DFT-LDA run on cubic Ca-Ag-In compound CaAg2In (Fm-3m, No. 225), at 1.5 GPa finished: calculated bandgap energy = 0.0 eV
r²SCAN run on SrCaF4 (Cmmm) finished: static k value = 7
vdW-DF2 run on hexagonal strontium monoxide (P63/mmc, No. 194) finished: lowest Γ-point phonon frequency excluding acoustic modes (imaginary reported as negative) = 125.2 cm-1
HSE06+BSE run on triclinic Au1 K1 O8 Se2 (P-1, No. 2) finished: electron–hole binding energy of the lowest direct excitonic state = 2.653 eV, lowest bright exciton energy = 2.727 eV
MACE-MPA-0 (machine-learned potential) run on CsKAg2O4 (C2) finished: bulk modulus B_0 = 23 GPa
GGA-PBEsol run on TiVSi2C4 (Pm) finished: formation energy = 0.0 eV atom⁻¹
PET-OMat-S (machine-learned potential) run on wurtzite magnesium selenide, -3% biaxial strain in the (10-10) plane finished: strain energy per atom = 9.598 meV/atom, mean in-plane stress σ_∥ (positive = tensile) = -1.928 GPa
r²SCAN run on rhombohedral KLaTl2I6 (potassium lanthanum thallium iodide) (R3, No. 146) finished: lattice parameter along the a axis = 8.724 Å, c lattice constant = 22.47 Å, theoretical density = 4.534 g/cc, ⟨d_NN⟩ = 3.280 Å
PET-MAD-S 1.6 (machine-learned potential) run on antiperovskite Mg3NBi finished: lowest Γ-point phonon frequency excluding acoustic modes (imaginary reported as negative) = 141.9 cm-1, orientation-averaged phonon thermal conductivity at 300 K = 5.995 W/(m K), orientation-averaged phonon thermal conductivity at 300 K for isotopically pure material = 6.104 W/(m K)
DFT-LDA run on orthorhombic As1 Be2 N3 (Cmc21, No. 36) finished: mean atomic volume = 8 Å^3/atom
HSE run on FeWB4 (Immm) (remark: doubtful) finished: formation energy = -0.1 eV atom⁻¹
PET-OMat-S (machine-learned potential) run on VPt2Ni2 (C2/m) finished: mean atomic volume = 13 Å^3/atom
r²SCAN run on Cr3CoSn2 (P4mm) (remark: doubtful) finished: density of states within about 0.4 eV of the Fermi energy = 0.570 states/eV per atom, electron spin polarization in an energy window around E_F = 30.48 %, maximum site-projected spin moment = 2.911 μB
HSE run on cubic Sc3PtO (scandium platinum oxide) (Pm-3m, No. 221) finished: density of states within about 0.2 eV of the Fermi energy = 0.911 states/eV per atom
GGA-PBEsol run on hexagonal LuTaAs2 (lutetium tantalum arsenide) (P63/mmc, No. 194) finished: bulk modulus B_0 = 127 GPa
GGA-PBEsol run on monoclinic InGa2AlP4 (indium gallium aluminum phosphide) (C2/m, No. 12), on the lattice of InGa2AlAs4 finished: calculated bandgap energy = 0.0 eV
DFT-LDA run on tetragonal Hf-Pt compound Hf5Pt3 (P-4m2, No. 115) finished: mean atomic volume = 18 Å^3/atom
PET-OMat-S (machine-learned potential) run on rhombohedral YInCu2O4 (yttrium indium copper oxide) (R-3m, No. 166), 2 + 2 superlattice finished: mean atomic volume = 15 Å^3/atom
r²SCAN+rVV10 run on Na3MnH6 (R-3), -3.6% biaxial strain in the (11-20) plane, other dimensions held finished: maximum site-projected spin moment = 1.648 μB, strain energy per atom = 8.075 meV/atom, mean in-plane stress σ_∥ (positive = tensile) = -3.650 GPa
PET-OMat-S (machine-learned potential) run on B20 nickel monosilicide (P213, No. 198) finished: mean atomic volume = 11 Å^3/atom; vs experiment: NiSi (Pnma): volume 12.09 Å³/atom (diffraction)
DFT-LDA run on rhombohedral Rb3BiF6 (rubidium bismuth fluoride) (R3, No. 146) finished: formation energy = -2.8 eV atom⁻¹
GGA-PBEsol run on NbMnRuIr (F-43m) finished: Debye temperature derived from elastic moduli = 376.2 K
GGA-PBEsol run on tetragonal CaMgPtGe2 (calcium magnesium platinum germanide) (I-4m2, No. 119) finished: formation energy = -0.7 eV atom⁻¹
DD-RSH-CAM run on monoclinic As1 Cl2 F1 (Cm, No. 8) finished: calculated smallest direct gap = 6.419 eV